Calculated properties

ScOBr (I4/m) / r2SCAN+rVV10 / volume: 19.4 Å³/atom [measured: ScOBr (Pmmn): volume 20.36 Å³/atom (293 K, diffraction)]
tetragonal lithium calcium lanthanum telluride Li12Ca2La2Te3 (P4/nmm, No. 129) / DFT (PBEsol) / ρ_calc: 2.84 g cm⁻³ / decomposition energy ΔE_d (compound minus competing phases): 25 meV atom⁻¹ / total density of states (TDOS) at E_F: 0.52 per eV per atom
monoclinic Te2Se (C2, No. 5), (100) face / DFT (r2SCAN) / surface energy: 0.11 J/m^2
tetragonal Sn4GeSbI (I-4m2, No. 119) / r2SCANh / ρ_calc: 5.55 g cm⁻³ / decomposition energy ΔE_d (compound minus competing phases): 105 meV atom⁻¹
hexagonal scandium silicide Sc2Si3 (P6/mmm, No. 191) / DFT (r2SCAN) / enthalpy of formation: -0.57 eV atom⁻¹
orthorhombic palladium bromide PdBr2 (Pnnm, No. 58) / hybrid DFT (HSE06) / computed electronic band gap: 1.92 eV
cubic hafnium tantalum carbide HfTaC2 (Fd-3m, No. 227) / DFT (r2SCAN) / volume: 11.7 Å³/atom
Ca2HfO4 (Pbam), (111) surface / DFT (r2SCAN) / surface energy: 1.20 J/m^2